| formula | space group | observed | functional | result |
|---|---|---|---|---|
| CuKTe | P-6m2, no. 187 | CuKTe (P63/mmc): volume = 28.57 Å³/atom (diffraction) | r2SCAN meta-GGA | V/N 29 A^3/atom |
| KO5PTc | C2/m, no. 12 | - | r2SCAN meta-GGA | heat of formation -2.1 eV atom⁻¹ |